Within r2SCAN, orthorhombic Ga$_{2}$SeTe$_{2}$ (space group Imm2, #44) (remark: doubtful) is found to have a m$_{h}$* (harmonic average over directions) of 0.425 m_0.

rhombohedral LaAsO$_{3}$ (space group R3m, #160) was studied in PBEsol, where its low-frequency dielectric constant equals 8.4.

monoclinic SnReS$_{4}$ (space group Cm, #8) was studied in LDA, where its density of states within about 0.2 eV of the Fermi energy equals 0.239 states/eV per atom.

Au2CuZn4 (space group R-3m) was studied in r2SCAN, where its lattice constant a equals 4.302 Å, its c-axis lattice parameter equals 20.65 Å, its density equals 10.82 g/cc and its nearest-neighbor distance averaged over all atoms equals 2.586 Å.

hexagonal TiPdGe (space group P$\bar{6}$2m, #189) (+0.5% uniaxial deformation along [11$\bar{2}$0]) was studied in PET-OMat-S (machine-learned potential), where its strain energy equals 0.122 meV atom⁻¹ and its uniaxial stress (tension positive) equals 0.550 GPa.

Within PBEsol, Cs2TiTeO6 (space group Fm-3m) is found to have an average volume per atom of 13.4 Å3/atom.

Within HSE06, tetragonal Pd$_{4}$ZnGaP (space group P4/mmm, #123) is found to have a formation energy from the elements of -0.63 eV per atom.

Within SevenNet-0 (machine-learned potential), tetragonal PtGaSi (space group P4/nmm, #129) (remark: doubtful: it relaxed to a cell whose proportions differ from the given one's by over 8%) is found to have an elastic stiffness coefficient c$_{44}$ of 26.13 GPa, a VRH Poisson's ratio of 0.422, a longitudinal wave speed c$_{L}$ in a polycrystal of 4.112 km s⁻¹, a polycrystalline transverse sound velocity of 1.512 km s⁻¹ and a θ$_{D}$^el of 198.8 K.

trigonal MgLaNi$_{2}$Bi$_{2}$ (space group P$\bar{3}$m1, #164) was studied in PBEsol+DMFT, where its largest long-lived d-shell local moment in the paramagnetic state equals 0.068 Bohr magnetons, its highest instantaneous on-site magnetic moment of the d electrons equals 0.899 Bohr magnetons and its effective mass enhancement equals 1.224.

eta-Ti$_{3}$N$_{2}$ (under 10 GPa) was studied in MACE-MPA-0 (machine-learned potential), where its lowest zone-center optical phonon frequency (negative if imaginary) equals 171.0 cm-1.

Within PBEsol, rhombohedral KMg$_{4}$Bi$_{3}$ (space group R$\bar{3}$m, #166) (remark: without LO-TO splitting) is found to have a top zone-centre optical mode of 271 cm-1.

monoclinic InAlO$_{3}$ (space group P2$_{1}$/m, #11) was studied in LDA (remark: without LO-TO splitting), where its top zone-centre optical mode equals 796 cm-1.

monoclinic Sr$_{2}$ZnTeO$_{6}$ (space group C2/m, #12) was studied in HSE06, where its calculated energy band gap equals 3.47 eV. As measured, it has a band gap of 4.14 eV (powder, 298 K, diffuse reflectance).

Within HSE06, rock-salt titanium mononitride ((111)-plane biaxial strain: -2%) is found to have a lowest zone-center optical phonon frequency (negative if imaginary) of 572.1 cm-1.

Within PBEsol, tetragonal Mg$_{2}$Zr$_{2}$Zn (space group I4/mmm, #139) is found to have a lowest zone-center optical phonon frequency (negative if imaginary) of 92.16 cm-1, a basal-plane resistivity due to electron-phonon scattering at 300 K of 28.08 μΩ·cm, a ρ$_{ph}$(300 K) along c of 132.6 μΩ·cm, an electron-phonon coupling constant λ of 0.470 and an electron mean free path at 300 K of 4.824 nm.

monoclinic Ca$_{3}$Hf$_{2}$ZrSb$_{6}$ (space group Cm, #8) was studied in PET-MAD-S 1.6 (machine-learned potential), where its polycrystalline transverse sound velocity equals 2.238 km s⁻¹ and its θ$_{D}$^el equals 243.0 K.

Within PBEsol, rhombohedral BeCd$_{2}$ZnS$_{4}$ (space group R3m, #160) is found to have a low-frequency dielectric constant of 9.7.

Within r2SCAN, trigonal Cd$_{3}$Sn$_{3}$S$_{4}$Se$_{2}$ (space group P3m1, #156) (constrained to the Pb$_{3}$Sn$_{3}$S$_{4}$Se$_{2}$ lattice) (remark: doubtful: the cells may differ in a second way, such as a distortion that only some of them made, so their differences needn't come from the stated change) is found to have a lowest zone-center optical phonon frequency (negative if imaginary) of -33.72 cm-1.

Within LDA+SOC, AlTe (space group Fm-3m) is found to have a density of states within about 0.2 eV of the Fermi energy of 0.454 states/eV per atom and an average electron speed at the Fermi level of 9.656 10⁵ m/s.

rhombohedral MgVI$_{4}$ (space group R$\bar{3}$m, #166) (+2.4% uniaxial deformation along [11$\bar{2}$0]) was studied in r²SCAN+D3(BJ), where its c-axis lattice parameter equals 40.73 Å, its density equals 4.774 g/cc, its nearest-neighbor distance averaged over all atoms equals 2.872 Å, its shortest Mg nearest-neighbour distance equals 2.895 Å, its largest Mg–ligand distance in the first coordination shell equals 2.933 Å and its average transverse strain equals -0.560 %.

hexagonal Cr$_{3}$N (space group P6$_{3}$22, #182) ((0001)-plane biaxial strain: -1.5%) was studied in PET-OMat-S (machine-learned potential), where its average volume per atom equals 9.9 Å3/atom.

Sc2SbS (space group R3m) was studied in PBEsol, where its formation energy from the elements equals -1.31 eV per atom.

Within PET-MAD-S 1.6 (machine-learned potential), Al5AgSe8 (space group F-43m) is found to have a VRH Poisson's ratio of 0.341, a longitudinal wave speed c$_{L}$ in a polycrystal of 4.780 km s⁻¹, a polycrystalline transverse sound velocity of 2.349 km s⁻¹ and a θ$_{D}$^el of 280.8 K.

tetragonal HfNb$_{2}$CN$_{2}$ (space group I4mm, #107) was studied in MACE-MPA-0 (machine-learned potential), where its formation energy from the elements equals -1.17 eV per atom.

trigonal TaMoSiC$_{3}$ (space group P3m1, #156) was studied in PBEsol, where its elastic stiffness coefficient c$_{33}$ equals 419.2 GPa, its elastic stiffness coefficient c$_{44}$ equals 36.46 GPa, its VRH Poisson's ratio equals 0.353, its longitudinal wave speed c$_{L}$ in a polycrystal equals 6.442 km s⁻¹, its polycrystalline transverse sound velocity equals 3.067 km s⁻¹ and its θ$_{D}$^el equals 445.8 K.

Within HSE06, orthorhombic Hf$_{4}$N (space group Cmmm, #65) is found to have a formation energy from the elements of -0.78 eV per atom.

orthorhombic TiMo$_{2}$Ga$_{9}$ (space group Fmmm, #69) (constrained to the TiMo$_{2}$Al$_{9}$ lattice) was studied in r2SCAN, where its density of states within about 0.4 eV of the Fermi energy equals 0.373 states/eV per atom.

Within PBEsol, tetragonal MoAuAl (space group I4mm, #107) (remark: without LO-TO splitting) is found to have a top zone-centre optical mode of 320 cm-1.

monoclinic calcium disulfide (CaS$_{2}$) (space group C2/c, #15) was studied in PBEsol (remark: doubtful), where its low-frequency dielectric constant equals 12.4.

Within HSE06, LaAuSi (space group P63mc) is found to have a calculated energy band gap of 0.00 eV.

Within HSE06, hexagonal CsNaS (space group P$\bar{6}$m2, #187) is found to have a calculated lowest direct band-gap energy E$_{dir}$ of 2.863 eV.

Within HSE06, tetragonal LaCuGa$_{6}$ (space group P4/mmm, #123) is found to have a calculated energy band gap of 0.00 eV.